{"formula": "HfZr3S8", "sg": "No. 25", "xc": "mBJ", "theoretical band gap [eV]": 1.48}
{"formula": "3R-MoSe2", "sg": "No. 160", "case": "-3% biaxial strain in (0001), no Poisson relaxation", "xc": "GW (G₀W₀@PBE)", "theoretical band gap [eV]": 1.04, "measured": "MoSe2 (R3m): optical gap = 1.54 eV (nanostructure, 1 layer, photoluminescence)"}
{"formula": "ZnSnO3", "sg": "No. 161", "case": "(0001) in-plane biaxial strain of +1%", "xc": "DFT-LDA", "theoretical band gap [eV]": 0.93, "measured": "unstrained ZnSnO3 (R3c): band gap = 3.4 eV"}
{"formula": "γ-InSe", "sg": "R3m", "case": "-1.6% uniaxial strain along [11-20]", "xc": "PBE+D3(BJ)", "theoretical band gap [eV]": 0.39, "measured": "unstrained InSe (γ, R3m): band gap = 1.25 eV (single crystal, 298 K, PL peak energy, exfoliated multilayer flake about 20 nm thick, photoluminescence)"}
{"formula": "L11 NiCu", "sg": "No. 166", "case": "ε_[1-100] = -2.4%, uniaxial", "xc": "DFT (PBEsol)", "theoretical band gap [eV]": 0.00}
{"formula": "Ag2CuBr3", "sg": "No. 164", "xc": "hybrid DFT (HSE06)", "theoretical band gap [eV]": 1.75}
{"formula": "SeO2", "sg": "No. 26", "xc": "PBE+D3(BJ)", "theoretical band gap [eV]": 3.48}
{"formula": "Ag2AlInTe4", "sg": "No. 82", "case": "(001) in-plane biaxial strain of +0.8%", "xc": "HSE06@PBE", "theoretical band gap [eV]": 1.36}
{"formula": "Al4Sb3As", "sg": "Amm2", "case": "-0.8% biaxial strain in the (001) plane", "xc": "hybrid DFT (HSE06)", "theoretical band gap [eV]": 1.03}
{"formula": "TiSiO4", "sg": "No. 216", "case": "P = 2 GPa", "xc": "PBE0", "theoretical band gap [eV]": 6.64}
{"formula": "Mo3P", "sg": "No. 121", "case": "(001) in-plane biaxial strain of -1.2%", "xc": "DFT (r2SCAN)", "theoretical band gap [eV]": 0.00, "measured": "unstrained Mo3P (I-42m): band gap = 0 eV (a metal, no gap)"}
{"formula": "La2FeGaO6", "sg": "No. 148", "xc": "DFT (PBEsol)", "theoretical band gap [eV]": 0.45}
{"formula": "CdZnCl4", "sg": "No. 12", "case": "+4.5% shear deformation between [010] and [001]", "xc": "DFT (r2SCAN)", "theoretical band gap [eV]": 4.31}
{"formula": "TiO2", "sg": "No. 136", "case": "lattice fixed to that of GeO2", "xc": "GW (G₀W₀@PBE)", "theoretical band gap [eV]": 3.41, "measured": "unstrained TiO2 (rutile, P42/mnm): band gap = 3.1 eV"}
{"formula": "HfZr6CN6", "sg": "No. 8", "xc": "DFT (PBE)", "theoretical band gap [eV]": 0.00}
{"formula": "MnAuZn2", "sg": "No. 123", "xc": "DFT (PBE)", "theoretical band gap [eV]": 0.00}
{"formula": "Ti2AlC MAX phase", "sg": "P63/mmc", "case": "at 6 GPa", "xc": "DFT (PBE)", "theoretical band gap [eV]": 0.00, "measured": "Ti2AlC (MAX phase, P63/mmc) at ambient pressure: band gap = 0 eV (a metal, no gap)"}
{"formula": "ScTaV2Re2", "sg": "No. 44", "case": "+3.38% shear deformation between [001] and [010]", "xc": "DFT-LDA", "theoretical band gap [eV]": 0.00}
{"formula": "Pb3CdSe4", "sg": "R-3m", "xc": "LAK", "theoretical band gap [eV]": 1.09}
{"formula": "SnPtS3Se", "sg": "No. 156", "xc": "GLLB-SC", "theoretical band gap [eV]": 1.08}
{"formula": "TiRuO4", "sg": "No. 113", "case": "+1% strain along the [001] axis, no transverse cell relaxation", "xc": "DFT (PBE)", "theoretical band gap [eV]": 0.00}
{"formula": "MnSnTa2O8", "sg": "No. 12", "case": "(100) in-plane biaxial strain of +1.6%", "xc": "DFT (PBE)", "theoretical band gap [eV]": 1.24}
{"formula": "InGa2AlO6", "sg": "Cm", "xc": "DFT (r2SCAN)", "theoretical band gap [eV]": 2.95}
{"formula": "Cs2PbSnBr6", "sg": "No. 123", "case": "lattice fixed to that of Cs2PbSnI6", "xc": "HSE06@PBE", "theoretical band gap [eV]": 2.32}
{"formula": "TaMoS2Se2", "sg": "No. 156", "xc": "PBE+D3(BJ)", "theoretical band gap [eV]": 0.00}
{"formula": "Cd3ZnO4", "sg": "No. 12", "xc": "LDA (VWN)", "theoretical band gap [eV]": 0.00, "measured": "Cd3ZnO4 (alloy, Fm-3m): optical gap = 2.8 eV"}
{"formula": "WTeMo2O12", "sg": "Cm", "case": "-1% biaxial strain in the (001) plane", "xc": "GLLB-SC", "theoretical band gap [eV]": 2.46}
{"formula": "Ba3Sn2", "sg": "P43212", "xc": "HSE06@PBE", "remark": "doubtful: the k-points may have missed a band edge, or a crossing of bands", "theoretical band gap [eV]": 0.87}
{"formula": "Cu2Nb4O11", "sg": "No. 12", "xc": "PBE0", "theoretical band gap [eV]": 2.39}
{"formula": "KLuAg8Sb4", "sg": "C2/m", "case": "at 6 GPa", "xc": "DFT (r2SCAN)", "theoretical band gap [eV]": 0.00}
{"formula": "2H-AlN", "xc": "HSEsol", "theoretical band gap [eV]": 5.33, "measured": "band gap = 6.2 eV (wurtzite, 298 K)"}
{"formula": "Ba2ZrPbO6", "sg": "No. 123", "xc": "BLYP", "theoretical band gap [eV]": 1.58}